{"formula": "MgCu2O3", "sg": "P4mm", "case": "at 12 GPa", "xc": "LDA", "volume [A^3/atom]": 9.0, "experimental value": "MgCu2O3 (Pmmn) at ambient pressure: volume = 9.94 Å³/atom (diffraction)"}
{"formula": "ordered Sn0.25Si0.25Ge0.5", "sg": "P-4m2, tetragonal", "case": "+0.75% biaxial strain in the (100) plane", "xc": "GFN1-xTB (tight binding)", "volume [A^3/atom]": 25.5}
{"formula": "SbNbP2Cl2", "sg": "P-6m2, hexagonal", "xc": "PBE+D3(BJ)", "volume [A^3/atom]": 19.9}
{"formula": "tetragonal silicon disulfide", "sg": "I-42d, tetragonal", "xc": "GGA-PBEsol", "volume [A^3/atom]": 21.7, "experimental value": "volume = 21.34 Å³/atom (diffraction)"}
{"formula": "Mn2PdZn", "sg": "P4/mmm, tetragonal", "case": "+2.4% biaxial strain in the (001) plane", "xc": "PET-OMat-S (machine-learned potential)", "remark": "not the ground state", "volume [A^3/atom]": 15.0}
{"formula": "ordered W0.75Mo0.25S1.75Se0.25", "sg": "P3m1, trigonal", "case": "-1% biaxial strain in the (0001) plane", "xc": "PBE+D3(BJ)", "volume [A^3/atom]": 17.4}
{"formula": "Mo2SSe3", "sg": "P-3m1", "xc": "PBE+D3(BJ)", "volume [A^3/atom]": 19.1}
{"formula": "VN", "sg": "Fm-3m", "case": "at 9 GPa", "xc": "AM05", "volume [A^3/atom]": 8.3, "experimental value": "VN (Fm-3m) at ambient pressure: volume = 8.79 Å³/atom (diffraction)"}
{"formula": "ordered PbZr0.5Ti0.5O3", "sg": "P4mm, tetragonal", "xc": "CHGNet 0.3.0 (machine-learned potential)", "volume [A^3/atom]": 14.3}
{"formula": "chalcostibite copper antimony disulfide", "case": "+0.8% biaxial strain in the (001) plane", "xc": "MACE-MPA-0+D3(BJ) (machine-learned potential)", "volume [A^3/atom]": 20.4, "experimental value": "unstrained CuSbS2 (Pnma): volume = 20.69 Å³/atom (diffraction)"}
{"formula": "Nb3VWC5", "sg": "R3m, rhombohedral", "xc": "GGA-PBEsol", "volume [A^3/atom]": 10.4}
{"formula": "FeCoNi2", "sg": "C2/m, monoclinic", "xc": "MEAM (force field)", "volume [A^3/atom]": 11.3}